Computed values

1. Ca2CdAs2 [Cmc21]: Boltzmann equation in r2SCAN Wigner coherence term as a fraction of the total lattice thermal conductivity at 300 K (r2SCAN, Boltzmann transport) 8.00 %, highest-to-lowest directional ratio of lattice thermal conductivity κl at 300 K obtained by solving the BTE with r2SCAN force constants 1.65, κ_lat along the lowest-conductivity axis (T = 300 K, BTE, r²SCAN) 1.51 W/mK, mean phonon Γ/ω at 300 K (r2SCAN BTE) 2.20 %, average lattice thermal conductivity at 300 K from the Boltzmann transport equation with r2SCAN 1.91 W/mK, average lattice thermal conductivity at 300 K for a grain size of 20 nm (r2SCAN) 0.9 W/mK
2. orthorhombic MgCrO₄ [Cmcm]: Boltzmann equation in r2SCAN Wigner coherence term as a fraction of the total lattice thermal conductivity at 300 K (r2SCAN, Boltzmann transport) 3.34 %, highest-to-lowest directional ratio of lattice thermal conductivity κl at 300 K obtained by solving the BTE with r2SCAN force constants 1.82, κ_lat along the lowest-conductivity axis (T = 300 K, BTE, r²SCAN) 7.32 W/mK, mean phonon Γ/ω at 300 K (r2SCAN BTE) 1.51 %, r²SCAN-calculated mean κph at 300 K 9.6 W/mK
3. triclinic Rb₂Pb₄O₇ [P1̄]: Boltzmann equation in r2SCAN Wigner coherence term as a fraction of the total lattice thermal conductivity at 300 K (r2SCAN, Boltzmann transport) 15.76 %, κph anisotropy (most conductive over least conductive direction) at T = 300 K in r2SCAN 3.14, smallest principal value of the lattice thermal conductivity tensor at 300 K calculated with the r²SCAN functional 0.96 W/mK, r2SCAN average phonon linewidth-to-frequency ratio at 300 K 2.9 %, average lattice thermal conductivity at 300 K from the Boltzmann transport equation with r2SCAN 1.68 W/mK
4. rhombohedral BiScTe₃ [R3m]: Boltzmann equation in r2SCAN+rVV10 (remark: relaxed again to a volume 8% larger than its try's) Wigner coherence term as a fraction of the total lattice thermal conductivity at 300 K (r2SCAN, Boltzmann transport) 2.13 %, highest-to-lowest directional ratio of lattice thermal conductivity κl at 300 K obtained by solving the BTE with r2SCAN force constants 3.11, lowest directional κL at 300 K (r2SCAN+vdW) 0.971 W/mK, mean phonon Γ/ω (r2SCAN+vdW, 300 K) 1.8 %, average lattice thermal conductivity at 300 K from the Boltzmann transport equation with r2SCAN 2.34 W/mK
5. CdZnTe2 [I-42d]: Boltzmann equation in r2SCAN+rVV10 Wigner coherence term as a fraction of the total lattice thermal conductivity at 300 K (r2SCAN, Boltzmann transport) 2.00 %, highest-to-lowest directional ratio of lattice thermal conductivity κl at 300 K obtained by solving the BTE with r2SCAN force constants 1.09, κ_lat along the lowest-conductivity axis (T = 300 K, BTE, r²SCAN) 5.08 W/mK, mean phonon Γ/ω at 300 K (r2SCAN BTE) 1.50 %, r²SCAN+rVV10 κl,avg at T = 300 K 5.38 W/mK; vs observed: Cd0.5Zn0.5Te (alloy, F-43m): thermal conductivity 2.473 W/(m K) (295 K, photopyroelectric diffusivity and effusivity)
6. monoclinic CaBi₄O₉ [P2/c]: Boltzmann equation in r2SCAN+rVV10 Wigner coherence term as a fraction of the total lattice thermal conductivity at 300 K (r2SCAN, Boltzmann transport) 27.96 %, highest-to-lowest directional ratio of lattice thermal conductivity κl at 300 K obtained by solving the BTE with r2SCAN force constants 1.33, κ_lat along the lowest-conductivity axis (T = 300 K, BTE, r²SCAN) 1.47 W/mK, mean phonon Γ/ω at 300 K (r2SCAN BTE) 4.15 %, average lattice thermal conductivity at 300 K from the Boltzmann transport equation with r2SCAN 1.66 W/mK, direction-averaged lattice thermal conductivity κL for 20 nm grains at 300 K from dispersion-corrected r2SCAN 1.11 W/mK
7. tetragonal SrMgCl₄ [I4₁/a]: Boltzmann equation in r2SCAN Wigner coherence term as a fraction of the total lattice thermal conductivity at 300 K (r2SCAN, Boltzmann transport) 22.00 %, highest-to-lowest directional ratio of lattice thermal conductivity κl at 300 K obtained by solving the BTE with r2SCAN force constants 1.11, κ_lat along the lowest-conductivity axis (T = 300 K, BTE, r²SCAN) 1.13 W/mK, mean phonon Γ/ω at 300 K (r2SCAN BTE) 4.20 %, r²SCAN-calculated mean κph at 300 K 1.2 W/mK
8. orthorhombic SrSc₂O₄ [Cmcm]: Boltzmann equation in r2SCAN Wigner coherence term as a fraction of the total lattice thermal conductivity at 300 K (r2SCAN, Boltzmann transport) 4.91 %, highest-to-lowest directional ratio of lattice thermal conductivity κl at 300 K obtained by solving the BTE with r2SCAN force constants 1.63, κ_lat along the lowest-conductivity axis (T = 300 K, BTE, r²SCAN) 6.94 W/mK, mean phonon Γ/ω at 300 K (r2SCAN BTE) 1.93 %, average lattice thermal conductivity at 300 K from the Boltzmann transport equation with r2SCAN 8.70 W/mK, average lattice thermal conductivity at 300 K for a grain size of 20 nm (r2SCAN) 4.04 W/mK
9. hexagonal Y2O2S [P-3m1]: Boltzmann equation in r2SCAN+rVV10 Wigner coherence term as a fraction of the total lattice thermal conductivity at 300 K (r2SCAN, Boltzmann transport) 0.66 %, highest-to-lowest directional ratio of lattice thermal conductivity κl at 300 K obtained by solving the BTE with r2SCAN force constants 1.42, κ_lat along the lowest-conductivity axis (T = 300 K, BTE, r²SCAN) 13.75 W/mK, mean phonon Γ/ω at 300 K (r2SCAN BTE) 1.01 %, average lattice thermal conductivity at 300 K from the Boltzmann transport equation with r2SCAN 17.57 W/mK
10. Ca2Sn3O8 [C2/m]: Boltzmann equation in r2SCAN Wigner coherence term as a fraction of the total lattice thermal conductivity at 300 K (r2SCAN, Boltzmann transport) 2.56 %, highest-to-lowest directional ratio of lattice thermal conductivity κl at 300 K obtained by solving the BTE with r2SCAN force constants 1.75, κ_lat along the lowest-conductivity axis (T = 300 K, BTE, r²SCAN) 7.33 W/mK, mean phonon Γ/ω at 300 K (r2SCAN BTE) 1.28 %, r²SCAN-calculated mean κph at 300 K 10.52 W/mK
11. tetragonal MgBeSi₂Sb₄ [I4̄]: Boltzmann equation in r2SCAN Wigner coherence term as a fraction of the total lattice thermal conductivity at 300 K (r2SCAN, Boltzmann transport) 0.17 %, highest-to-lowest directional ratio of lattice thermal conductivity κl at 300 K obtained by solving the BTE with r2SCAN force constants 1.09, κ_lat along the lowest-conductivity axis (T = 300 K, BTE, r²SCAN) 21.07 W/mK, mean phonon Γ/ω at 300 K (r2SCAN BTE) 0.42 %, average lattice thermal conductivity at 300 K from the Boltzmann transport equation with r2SCAN 22.40 W/mK
12. rhombohedral ordered Hg₀.₂Cd₀.₈S [R3m]: Boltzmann equation in r2SCAN Wigner coherence term as a fraction of the total lattice thermal conductivity at 300 K (r2SCAN, Boltzmann transport) 4.63 %, κph anisotropy (most conductive over least conductive direction) at T = 300 K in r2SCAN 2.22, smallest principal value of the lattice thermal conductivity tensor at 300 K calculated with the r²SCAN functional 1.42 W/mK, r2SCAN average phonon linewidth-to-frequency ratio at 300 K 2.7 %, average lattice thermal conductivity at 300 K from the Boltzmann transport equation with r2SCAN 2.59 W/mK
13. trigonal Ca₂SeBr₂ [P3̄m1]: Boltzmann equation in r2SCAN+rVV10 Wigner coherence term as a fraction of the total lattice thermal conductivity at 300 K (r2SCAN, Boltzmann transport) 2.13 %, highest-to-lowest directional ratio of lattice thermal conductivity κl at 300 K obtained by solving the BTE with r2SCAN force constants 5.35, κ_lat along the lowest-conductivity axis (T = 300 K, BTE, r²SCAN) 1.00 W/mK, mean phonon Γ/ω at 300 K (r2SCAN BTE) 1.88 %, r²SCAN+rVV10 κl,avg at T = 300 K 3.9 W/mK
14. CuAu-I ordered In₀.₅Ga₀.₅As [P4̄m2]: Boltzmann equation in r2SCAN Wigner coherence term as a fraction of the total lattice thermal conductivity at 300 K (r2SCAN, Boltzmann transport) 0.24 %, highest-to-lowest directional ratio of lattice thermal conductivity κl at 300 K obtained by solving the BTE with r2SCAN force constants 1.15, κ_lat along the lowest-conductivity axis (T = 300 K, BTE, r²SCAN) 19.32 W/mK, mean phonon Γ/ω at 300 K (r2SCAN BTE) 0.80 %, r²SCAN-calculated mean κph at 300 K 21.2 W/mK; vs observed: In0.5Ga0.5As (alloy, F-43m): thermal conductivity 0.05 W/(cm K) (polycrystal, lattice part, minimum of the alloy series)
15. CaSnO3 [R-3]: Boltzmann equation in r2SCAN Wigner coherence term as a fraction of the total lattice thermal conductivity at 300 K (r2SCAN, Boltzmann transport) 2.30 %, highest-to-lowest directional ratio of lattice thermal conductivity κl at 300 K obtained by solving the BTE with r2SCAN force constants 1.45, smallest principal value of the lattice thermal conductivity tensor at 300 K calculated with the r²SCAN functional 9.50 W/mK, mean phonon Γ/ω at 300 K (r2SCAN BTE) 1.48 %, average lattice thermal conductivity at 300 K from the Boltzmann transport equation with r2SCAN 12.39 W/mK; vs observed: CaSnO3 (Pnma): thermal conductivity 0.0333 W/(cm K), or 3.33 W/(m K) (338.6 K, specimen density 5.08 g/cm3, 0.57% water absorption)
16. corundum-type Mg₄Ta₂O₉ [P3̄c1]: Boltzmann equation in r2SCAN Wigner coherence term as a fraction of the total lattice thermal conductivity at 300 K (r2SCAN, Boltzmann transport) 6.70 %, highest-to-lowest directional ratio of lattice thermal conductivity κl at 300 K obtained by solving the BTE with r2SCAN force constants 1.13, κ_lat along the lowest-conductivity axis (T = 300 K, BTE, r²SCAN) 7.50 W/mK, mean phonon Γ/ω at 300 K (r2SCAN BTE) 1.62 %, r²SCAN-calculated mean κph at 300 K 7.83 W/mK
17. cubic ordered Mg₀.₇₅Hg₀.₂₅Te [P4̄3m]: Boltzmann equation in r2SCAN+rVV10 Wigner coherence term as a fraction of the total lattice thermal conductivity at 300 K (r2SCAN, Boltzmann transport) 3.84 %, highest-to-lowest directional ratio of lattice thermal conductivity κl at 300 K obtained by solving the BTE with r2SCAN force constants 1.00, κ_lat along the lowest-conductivity axis (T = 300 K, BTE, r²SCAN) 2.26 W/mK, mean phonon Γ/ω at 300 K (r2SCAN BTE) 1.91 %, average lattice thermal conductivity at 300 K from the Boltzmann transport equation with r2SCAN 2.26 W/mK
18. Sc2GeTe4 [C2/m]: Boltzmann equation in r2SCAN+rVV10 Wigner coherence term as a fraction of the total lattice thermal conductivity at 300 K (r2SCAN, Boltzmann transport) 14.44 %, highest-to-lowest directional ratio of lattice thermal conductivity κl at 300 K obtained by solving the BTE with r2SCAN force constants 1.30, κ_lat along the lowest-conductivity axis (T = 300 K, BTE, r²SCAN) 1.05 W/mK, mean phonon Γ/ω at 300 K (r2SCAN BTE) 4.21 %, average lattice thermal conductivity at 300 K from the Boltzmann transport equation with r2SCAN 1.17 W/mK
19. rhombohedral ordered CaTe₀.₂₅Se₀.₇₅ [R3m]: Boltzmann equation in r2SCAN+rVV10 Wigner coherence term as a fraction of the total lattice thermal conductivity at 300 K (r2SCAN, Boltzmann transport) 4.25 %, highest-to-lowest directional ratio of lattice thermal conductivity κl at 300 K obtained by solving the BTE with r2SCAN force constants 2.32, κ_lat along the lowest-conductivity axis (T = 300 K, BTE, r²SCAN) 1.23 W/mK, mean phonon Γ/ω at 300 K (r2SCAN BTE) 2.10 %, average lattice thermal conductivity at 300 K from the Boltzmann transport equation with r2SCAN 2.31 W/mK, direction-averaged lattice thermal conductivity κL for 20 nm grains at 300 K from dispersion-corrected r2SCAN 1.44 W/mK
20. monoclinic InSbS₃ [P2₁/m]: Boltzmann equation in r2SCAN+rVV10 Wigner coherence term as a fraction of the total lattice thermal conductivity at 300 K (r2SCAN, Boltzmann transport) 28.58 %, highest-to-lowest directional ratio of lattice thermal conductivity κl at 300 K obtained by solving the BTE with r2SCAN force constants 2.08, κ_lat along the lowest-conductivity axis (T = 300 K, BTE, r²SCAN) 0.80 W/mK, mean phonon Γ/ω at 300 K (r2SCAN BTE) 7.15 %, average lattice thermal conductivity at 300 K from the Boltzmann transport equation with r2SCAN 1.29 W/mK
21. defect chalcopyrite ZnIn₂Se₄: Boltzmann equation in r2SCAN+rVV10 Wigner coherence term as a fraction of the total lattice thermal conductivity at 300 K (r2SCAN, Boltzmann transport) 1.32 %, highest-to-lowest directional ratio of lattice thermal conductivity κl at 300 K obtained by solving the BTE with r2SCAN force constants 1.08, κ_lat along the lowest-conductivity axis (T = 300 K, BTE, r²SCAN) 4.74 W/mK, mean phonon Γ/ω at 300 K (r2SCAN BTE) 0.88 %, average lattice thermal conductivity at 300 K from the Boltzmann transport equation with r2SCAN 4.87 W/mK
22. rhombohedral Ba₆SnNb₄O₁₈ [R3̄m]: Boltzmann equation in r2SCAN Wigner coherence term as a fraction of the total lattice thermal conductivity at 300 K (r2SCAN, Boltzmann transport) 17.36 %, highest-to-lowest directional ratio of lattice thermal conductivity κl at 300 K obtained by solving the BTE with r2SCAN force constants 1.56, κ_lat along the lowest-conductivity axis (T = 300 K, BTE, r²SCAN) 2.15 W/mK, mean phonon Γ/ω at 300 K (r2SCAN BTE) 2.29 %, r²SCAN-calculated mean κph at 300 K 2.95 W/mK
23. tetragonal SrZn₂BeO₄ [I4̄2m]: Boltzmann equation in r2SCAN Wigner coherence term as a fraction of the total lattice thermal conductivity at 300 K (r2SCAN, Boltzmann transport) 4.76 %, highest-to-lowest directional ratio of lattice thermal conductivity κl at 300 K obtained by solving the BTE with r2SCAN force constants 1.59, κ_lat along the lowest-conductivity axis (T = 300 K, BTE, r²SCAN) 5.21 W/mK, mean phonon Γ/ω at 300 K (r2SCAN BTE) 1.96 %, average lattice thermal conductivity at 300 K from the Boltzmann transport equation with r2SCAN 7.27 W/mK, average lattice thermal conductivity at 300 K for a grain size of 20 nm (r2SCAN) 3.32 W/mK
24. monoclinic CaY₂Se₂S₂ [P2/m]: Boltzmann equation in r2SCAN+rVV10 Wigner coherence term as a fraction of the total lattice thermal conductivity at 300 K (r2SCAN, Boltzmann transport) 1.93 %, highest-to-lowest directional ratio of lattice thermal conductivity κl at 300 K obtained by solving the BTE with r2SCAN force constants 2.07, κ_lat along the lowest-conductivity axis (T = 300 K, BTE, r²SCAN) 3.93 W/mK, mean phonon Γ/ω at 300 K (r2SCAN BTE) 0.96 %, r²SCAN+rVV10 κl,avg at T = 300 K 6.28 W/mK
25. rocksalt CaPo: Boltzmann equation in r2SCAN Wigner coherence term as a fraction of the total lattice thermal conductivity at 300 K (r2SCAN, Boltzmann transport) 0.65 %, highest-to-lowest directional ratio of lattice thermal conductivity κl at 300 K obtained by solving the BTE with r2SCAN force constants 1.00, smallest principal value of the lattice thermal conductivity tensor at 300 K calculated with the r²SCAN functional 8.00 W/mK, mean phonon Γ/ω at 300 K (r2SCAN BTE) 2.23 %, average lattice thermal conductivity at 300 K from the Boltzmann transport equation with r2SCAN 8.05 W/mK
26. tetragonal Ga₂BiP [I4̄2d]: Boltzmann equation in r2SCAN+rVV10 Wigner coherence term as a fraction of the total lattice thermal conductivity at 300 K (r2SCAN, Boltzmann transport) 0.62 %, highest-to-lowest directional ratio of lattice thermal conductivity κl at 300 K obtained by solving the BTE with r2SCAN force constants 1.21, κ_lat along the lowest-conductivity axis (T = 300 K, BTE, r²SCAN) 10.81 W/mK, mean phonon Γ/ω at 300 K (r2SCAN BTE) 0.45 %, r²SCAN+rVV10 κl,avg at T = 300 K 12.3 W/mK
27. rhombohedral ordered Mg₀.₈Cd₀.₂Se [R3m]: Boltzmann equation in r2SCAN+rVV10 Wigner coherence term as a fraction of the total lattice thermal conductivity at 300 K (r2SCAN, Boltzmann transport) 1.10 %, highest-to-lowest directional ratio of lattice thermal conductivity κl at 300 K obtained by solving the BTE with r2SCAN force constants 2.31, κ_lat along the lowest-conductivity axis (T = 300 K, BTE, r²SCAN) 4.42 W/mK, mean phonon Γ/ω at 300 K (r2SCAN BTE) 1.00 %, r²SCAN+rVV10 κl,avg at T = 300 K 8.28 W/mK
28. monoclinic AgO [P2₁/c]: Boltzmann equation in r2SCAN Wigner coherence term as a fraction of the total lattice thermal conductivity at 300 K (r2SCAN, Boltzmann transport) 2.47 %, highest-to-lowest directional ratio of lattice thermal conductivity κl at 300 K obtained by solving the BTE with r2SCAN force constants 1.56, κ_lat along the lowest-conductivity axis (T = 300 K, BTE, r²SCAN) 5.30 W/mK, mean phonon Γ/ω at 300 K (r2SCAN BTE) 1.40 %, average lattice thermal conductivity at 300 K from the Boltzmann transport equation with r2SCAN 6.65 W/mK, average lattice thermal conductivity at 300 K for a grain size of 50 nm (r2SCAN) 4.6 W/mK
29. orthorhombic CdTeO₄ [Pbcn]: Boltzmann equation in r2SCAN Wigner coherence term as a fraction of the total lattice thermal conductivity at 300 K (r2SCAN, Boltzmann transport) 5.00 %, highest-to-lowest directional ratio of lattice thermal conductivity κl at 300 K obtained by solving the BTE with r2SCAN force constants 1.71, κ_lat along the lowest-conductivity axis (T = 300 K, BTE, r²SCAN) 3.74 W/mK, mean phonon Γ/ω at 300 K (r2SCAN BTE) 1.70 %, r²SCAN-calculated mean κph at 300 K 4.78 W/mK
30. Ruddlesden–Popper Ba₃Sn₂O₇: Boltzmann equation in r2SCAN Wigner coherence term as a fraction of the total lattice thermal conductivity at 300 K (r2SCAN, Boltzmann transport) 5.46 %, κph anisotropy (most conductive over least conductive direction) at T = 300 K in r2SCAN 1.88, smallest principal value of the lattice thermal conductivity tensor at 300 K calculated with the r²SCAN functional 3.32 W/mK, r2SCAN average phonon linewidth-to-frequency ratio at 300 K 2.3 %, average lattice thermal conductivity at 300 K from the Boltzmann transport equation with r2SCAN 5.28 W/mK
31. orthorhombic BaSi₂: Boltzmann equation in r2SCAN Wigner coherence term as a fraction of the total lattice thermal conductivity at 300 K (r2SCAN, Boltzmann transport) 6.57 %, highest-to-lowest directional ratio of lattice thermal conductivity κl at 300 K obtained by solving the BTE with r2SCAN force constants 1.22, κ_lat along the lowest-conductivity axis (T = 300 K, BTE, r²SCAN) 1.31 W/mK, mean phonon Γ/ω at 300 K (r2SCAN BTE) 2.36 %, r²SCAN-calculated mean κph at 300 K 1.4 W/mK; vs observed: thermal conductivity 1.6 W/(m K) (polycrystal, 295 K)
32. hexagonal ordered GaSe₀.₇₅S₀.₂₅ [P6₃mc]: Boltzmann equation in r2SCAN+rVV10 Wigner coherence term as a fraction of the total lattice thermal conductivity at 300 K (r2SCAN, Boltzmann transport) 0.00 %, highest-to-lowest directional ratio of lattice thermal conductivity κl at 300 K obtained by solving the BTE with r2SCAN force constants 26.83, κ_lat along the lowest-conductivity axis (T = 300 K, BTE, r²SCAN) 0.94 W/mK, mean phonon Γ/ω at 300 K (r2SCAN BTE) 0.70 %, average lattice thermal conductivity at 300 K from the Boltzmann transport equation with r2SCAN 17.11 W/mK